DFT results

- MnCr2Se4 (space group P-1): DFT (r2SCAN) (remark: doubtful) Voigt–Reuss–Hill shear modulus 36.23 GPa, E_VRH 90.86 GPa, maximum spin magnetic moment on a single atom 4.393 μB, polycrystalline Poisson's ratio ν (Hill average) 0.254, vL (polycrystal) 4.454 km/s, vt (polycrystal) 2.557 km/s
- LiHg₂BSe₄ (space group I4̄), (001) biaxial strain, ε = -3%: hybrid DFT (HSE06) lowest optical phonon frequency at Γ (imaginary shown as negative) 32.25 cm-1
- WNi₃MgZn (space group I4/mmm): optB88-vdW N(E) within ~0.4 eV of EF 0.554 states/eV per atom, WNi₃Zn₂–WNi₃Mg₂ mixing energy (P4/mmm endmembers as reference) -23.45 meV/atom
- cadmoselite (CdSe): mBEEF atomic volume 29.3 Å3/atom; vs measured: volume = 28.05 Å³/atom (diffraction)
- AlB2-type ScB2 (space group P6/mmm), -1.5% uniaxial strain along [0001]: SevenNet-0 (machine-learned potential) (remark: without LO-TO splitting) highest optical phonon frequency at Γ 572 cm-1
- TiZrSnS₆ (space group Cm), (001) biaxial strain, ε = -0.8%: r²SCAN+D3(BJ) lowest optical phonon frequency at Γ (imaginary shown as negative) 38.12 cm-1
- SiSe₂ (space group Ibam), at 2 GPa: revPBE0 calculated band gap 3.21 eV; vs measured: SiSe2 (phase not stated) at ambient pressure: band gap = 2.4 eV
- Ba₂CaTe₃ (space group P3̄m1): DFT (LDA) bulk modulus B 40 GPa
- CaAlSiN₃ (space group P2₁): PET-MAD-S 1.6 (machine-learned potential) lowest optical phonon frequency at Γ (imaginary shown as negative) 184.2 cm-1
- RbKO (space group P4₂/mmc): DFT (r2SCAN) hole effective mass (harmonic mean over directions) 3.176 mₑ
- CuAlSn₂O₆ (space group R3), at 8 GPa: hybrid DFT (HSE06) (remark: doubtful) calculated band gap 1.23 eV
- Ba₄N₂ClI (space group R3̄m): DFT-PBEsol (remark: doubtful) ε(0) 50.7
- Mg₃ZnGe₂O₈ (space group R3̄m): DFT (r2SCAN) lowest optical phonon frequency at Γ (imaginary shown as negative) 146.4 cm-1, orientation-averaged phonon thermal conductivity at 300 K 18.91 W/m·K, lattice contribution to the thermal conductivity normal to the c axis at 300 K 19.17 W/m·K, phonon thermal conductivity along the c-axis at 300 K 18.41 W/m·K, average lattice thermal conductivity of the isotopically pure crystal at 300 K 19.51 W/m·K
- C11b MoGe₂, ε_[001] = -1.6%, uniaxial: DFT-PBEsol lowest optical phonon frequency at Γ (imaginary shown as negative) 194.1 cm-1
- AgAuIn2 (space group Amm2): DFT-PBEsol atomic volume 20.4 Å3/atom
- LuB2C2 (space group I4/mcm): PET-MAD-S 1.6 (machine-learned potential) atomic volume 9.8 Å3/atom; vs measured: LuB2C2 (P4/mbm): volume = 9.76 Å³/atom (diffraction)